HSE06 run on Cu₂GeS₃ (copper germanium sulfide) (Imm2), under 2.5 GPa finished: calculated lowest direct band-gap energy E_dir = 0.790 eV [observed: Cu2GeS3 (Cc) at ambient pressure: band gap 1.59 eV (exciton photoluminescence)]